Experimentally, GdNi (Cmcm) has a volume of 20.66 Å³/atom (diffraction). BLYP predicts that intermetallic GdNi (Cmcm, orthorhombic) has an atomic volume of 21.6 Å³/atom. Experiment gives Na3WO4Cl (P4/nmm) a volume of 16.83 Å³/atom (293 K, diffraction). RPBE gives Na3WO4Cl (P4/nmm, tetragonal) an atomic volume of 18.6 Å³/atom. DFT-PBEsol gives marcasite CrSb2 a formation energy per atom of 0.07 eV/atom. Measurements on Nb3Ir (Pm-3n) find a = 5.135 Å (A15). r2SCAN+rVV10 gives intermetallic Nb3Ir (Pm-3n, cubic) a cell length a of 5.136 Å.